Ruddlesden-Popper SrGd2Al2O7; DFT-HSE06; calculated band gap Eg: 5.24 eV
hexagonal Ti6PdSb2 (P-62m, no. 189); DFT-r2SCAN; calculated band gap Eg: 0.00 eV
monoclinic Hf4Ti2Ge3C3 (C2/c, no. 15); DFT-HSE06; calculated band gap Eg: 0.00 eV
Co2VGe (Fm-3m); DFT-r2SCAN; calculated band gap Eg: 0.00 eV
orthorhombic calcium manganate; GW (G0W0@r2SCAN); calculated band gap Eg: 2.27 eV; vs experiment: band gap = 1.55 eV (onset of optical conductivity)
Ti3Ga3Al2 (Pmmm); DFT-r2SCAN; calculated band gap Eg: 0.00 eV
monoclinic NaAc2PtO6 (P21/c, no. 14); DFT-HSE06; calculated band gap Eg: 0.99 eV
cubic Ra2ZrTiO6 (Fm-3m, no. 225); DFT-r2SCAN; calculated band gap Eg: 2.78 eV